1. tetragonal NaO (disodium peroxide) (space group P4<sub>2</sub>/mmc, No. 131): MACE-MPA-0 (machine-learned potential) V/N 17.2 Å³/atom; vs measured: NaO (P-62m): volume 12.40 Å³/atom (diffraction)
2. monoclinic BaTi<sub>2</sub>O<sub>5</sub> (BT2) (space group C2/m, No. 12), (001)-plane biaxial strain: -1.5%: GGA-PBE V/N 13.0 Å³/atom; vs measured: unstrained BaTi2O5 (C2/m): volume 12.68 Å³/atom (diffraction)
3. NbRu (space group P4/mmm), -1% uniaxial strain along [110]: SevenNet-0 (machine-learned potential) V/N 16.2 Å³/atom; vs measured: unstrained NbRu (P4/mmm): volume 15.21 Å³/atom (diffraction)
4. hexagonal ordered Ta<sub>0.5</sub>Nb<sub>0.5</sub>N (space group P-6, No. 174), (0001)-plane biaxial strain: -0.8%: GGA-PBEsol V/N 11.1 Å³/atom